[evGW0] S3 Ti1 (space group P2₁/m), structure relaxed with r2SCAN+rVV10: theoretical E_g = 1.29 eV [experiment: band gap = 1.3 eV]
[HSE06] paraelectric SbSI, structure relaxed with r2SCAN+rVV10: theoretical E_g = 2.26 eV [experiment: band gap = 1.89 eV (paraelectric orthorhombic Pnma, single crystal, 300 K, optical absorption spectroscopy)]
[r2SCANh] Bi2 Mo3 O12 (space group P2₁/c), based on the r2SCAN crystal structure: theoretical E_g = 3.58 eV [experiment: band gap = 2.88 eV]
[HSE06] half-Heusler HfCoSb (space group F4̄3m): theoretical E_g = 1.50 eV
[HSE06] NaCl-type BaTe, structure relaxed with r2SCAN+rVV10: theoretical E_g = 2.30 eV
[LDA] B3 K1 O5 (space group P2₁/c): theoretical E_g = 5.23 eV
[revTPSS] Cs1 Te3 Tm1 Zn1 (space group Cmcm) (remark: 4f levels left out): theoretical E_g = 1.41 eV
[PBE+D3] Ca2 Mg1 O7 Si2 (space group P4̄2₁m): theoretical E_g = 4.61 eV [experiment: optical gap = 7.0 eV (roughly, between 10 K and room temperature, from the excitation spectra of Eu²⁺)]
[PBEsol] Ba1 Cu1 F1 S1 (space group P4/nmm): theoretical E_g = 1.48 eV [experiment: band gap = 3.2 eV (optical measurement)]
[vdW-DF2] spinel MnFe2O4 (space group Fd-3m): theoretical E_g = 0.00 eV [experiment: MnFe2O4 (Fd-3m): optical gap = 1.5 eV (nanostructure, 6 nm, diffuse reflectance)]
[SCAN] In1 Na1 Te2 (space group I4/mcm): theoretical E_g = 0.92 eV
[r2SCANh] scheelite-type SrMoO4 (space group I41/a), on the r2SCAN structure: theoretical E_g = 5.01 eV